crystal & symmetry & system & expt. & functional & remark & result \\
\hline
Nb2Zr2N3 & I4/mmm & +3.6% uniaxial strain along [110], other dimensions held & - & PET-OMat-S (machine-learned potential) & - & strain energy 17.74 meV/atom; uniaxial stress σ (positive in tension) 11.66 GPa \\
CoIrGe & P63/mmc, No. 194 & - & - & PBEsol & - & average DOS within approximately ±0.2 eV of the Fermi level 0.695 states/eV per atom \\
GaInNAs & P3m1, No. 156 & uniaxial [0001] strain of -1.2% & - & PBEsol & - & mean atomic volume 18.7 Å3/atom \\
LiNiGaCl6 & P-31c & - & - & PBEsol & not the ground state & largest on-site spin moment 1.428 μB \\
Mn7FeC2 & P4/mmm, No. 123 & - & - & MACE-MPA-0 (machine-learned potential) & - & elastic stiffness constant C44 72.74 GPa \\
Sn2ScKO6 & Amm2, No. 38 & - & - & r²SCAN & - & electron band mass 0.24 m0 \\
ZrMo3C2N2 & P-3m1 & +2% biaxial strain in the (11-20) plane & - & r²SCAN & - & mean atomic volume 11.2 Å3/atom \\
Cd3HgS2Se2 & P3m1, No. 156 & - & - & Stillinger-Weber (force field) & - & lowest ω_opt(Γ) (< 0 if imaginary) 46.40 cm⁻¹ \\
CrNbC & P4/nmm, No. 129 & - & - & MACE-MPA-0 (machine-learned potential) & - & heat of formation -0.39 eV/atom \\
1T-tin diselenide & P-3m1, No. 164 & - & a = 3.811 Å (CdI2 type (C6)), density 6.01 g/cm³ (trigonal) & PBE+D3(BJ) & - & cell parameter a 3.841 Å; c-axis length 6.005 Å; crystal density 5.987 g/cm³; average nearest-neighbor distance ⟨dNN⟩ 2.731 Å \\
δ-Al3Pd2 & - & - & - & PBE & - & ρ × λ parallel to the c axis 18.34 10⁻¹⁶ Ω m² \\
Na2LiCrF6 & Fm-3m & - & - & r²SCAN & - & largest on-site spin moment 2.850 μB \\
cubic cesium hexafluoroaluminate & - & - & - & r²SCAN & - & calculated minimum direct band gap 7.397 eV \\
SnBaS2 & P21/c, No. 14 & under biaxial strain of +2% in the (010) plane & unstrained SnBaS2 (P21/c): volume 28.57 Å³/atom (diffraction) & PET-OMat-S (machine-learned potential) & - & mean atomic volume 31.9 Å3/atom \\
Ba2TiNbO6 & P4/mmm & - & - & PBEsol & without LO-TO splitting & highest phonon wavenumber at q = 0 (without LO–TO splitting) 597 cm⁻¹ \\
AgMo & Cmmm, No. 65 & [010]–[100] shear strain: +2.25% & - & PBEsol & - & average DOS within approximately ±0.2 eV of the Fermi level 0.672 states/eV per atom; average band velocity magnitude at EF 5.643 10⁵ m/s; strain energy 3.504 meV/atom; shear stress 3.131 GPa \\